{"formula": "BaTiO3", "sg": "Pm", "xc": "GGA-PBEsol", "mean atomic volume [Å³/atom]": 13, "experiment": "BaTiO3 (R3m): volume 12.85 Å³/atom (diffraction)"}
{"formula": "CrWO6", "sg": "Cmm2", "xc": "PET-OMAD-S (machine-learned potential)", "mean atomic volume [Å³/atom]": 13}
{"formula": "sodium lanthanum titanate", "sg": "I-42m", "case": "-1.2% biaxial strain in the (001) plane", "xc": "SevenNet-0 (machine-learned potential)", "mean atomic volume [Å³/atom]": 12}
{"formula": "HgCdTe2", "sg": "R3m", "xc": "PBE+D3+SOC", "mean atomic volume [Å³/atom]": 34}
{"formula": "Ta3HfC4", "sg": "Pm-3m", "case": "at 7.5 GPa", "xc": "vdW-DF-cx", "mean atomic volume [Å³/atom]": 11}
{"formula": "demicheleite-(Cl) (BiSCl)", "sg": "Pnma", "case": "+3% biaxial strain in the (001) plane", "xc": "PET-OMat-S+D3(BJ) (machine-learned potential)", "mean atomic volume [Å³/atom]": 26, "experiment": "unstrained BiSCl (Pnma): volume 25.79 Å³/atom (diffraction)"}
{"formula": "CrBC", "sg": "R-3m", "xc": "vdW-DF-cx", "mean atomic volume [Å³/atom]": 8}
{"formula": "Sn2Al2FeMn", "sg": "P-4m2", "case": "-2.4% biaxial strain in the (001) plane", "xc": "MACE-MPA-0 (machine-learned potential)", "mean atomic volume [Å³/atom]": 17}
{"formula": "Cu2Ni", "sg": "C2/m", "xc": "GGA-PBE", "mean atomic volume [Å³/atom]": 12}
{"formula": "In2TlP3", "sg": "P3m1", "xc": "PBE+D3(BJ)", "mean atomic volume [Å³/atom]": 26}
{"formula": "Zn2SnCuO4", "sg": "C2/m", "xc": "GGA-PBE", "mean atomic volume [Å³/atom]": 13}
{"formula": "Li2Ga", "sg": "Cmcm", "xc": "GGA-PBEsol", "mean atomic volume [Å³/atom]": 15, "experiment": "volume 15.83 Å³/atom (diffraction)"}
{"formula": "tantalum pentoxide", "sg": "P-1", "xc": "PET-MAD-S 1.6 (machine-learned potential)", "mean atomic volume [Å³/atom]": 14, "experiment": "Ta2O5 (Pmmm): volume 12.73 Å³/atom (diffraction)"}
{"formula": "RuMnAs", "sg": "P-62m", "case": "-1.5% biaxial strain in the (0001) plane", "xc": "SevenNet-l3i5 (machine-learned potential)", "mean atomic volume [Å³/atom]": 15, "experiment": "unstrained RuMnAs (P-62m): volume 14.76 Å³/atom (diffraction)"}
{"formula": "Ti2GeO6", "sg": "C2", "xc": "GGA-PBEsol", "mean atomic volume [Å³/atom]": 17}
{"formula": "GaCuAsCl", "sg": "Cc", "case": "+0.75% uniaxial strain along [010]", "xc": "MACE-MPA-0 (machine-learned potential)", "mean atomic volume [Å³/atom]": 24}
{"formula": "SnTiS4", "sg": "P-3m1", "case": "+1.6% biaxial strain in the (0001) plane", "xc": "LDA", "mean atomic volume [Å³/atom]": 20}
{"formula": "NiPtFeMn", "sg": "P4mm", "xc": "r²SCAN", "remark": "not the ground state", "mean atomic volume [Å³/atom]": 13}
{"formula": "Co2VTi", "sg": "Pmm2", "case": "-1.2% biaxial strain in the (001) plane", "xc": "GGA-PBE", "mean atomic volume [Å³/atom]": 12}
{"formula": "In2GaAs3", "sg": "I-4m2", "xc": "PET-OMat-S+D3(BJ) (machine-learned potential)", "mean atomic volume [Å³/atom]": 27}
{"formula": "Sc2InAlN4", "sg": "Cmmm", "case": "+1% uniaxial strain along [100]", "xc": "LAK", "mean atomic volume [Å³/atom]": 11}
{"formula": "VReS2Se2", "sg": "P-6m2", "xc": "PBE+D3(BJ)", "mean atomic volume [Å³/atom]": 17}
{"formula": "GeV3C3Sn", "sg": "Pmm2", "xc": "GGA-PBEsol", "mean atomic volume [Å³/atom]": 14}
{"formula": "V3FeSi4", "sg": "R3", "xc": "GGA-PBE", "mean atomic volume [Å³/atom]": 13}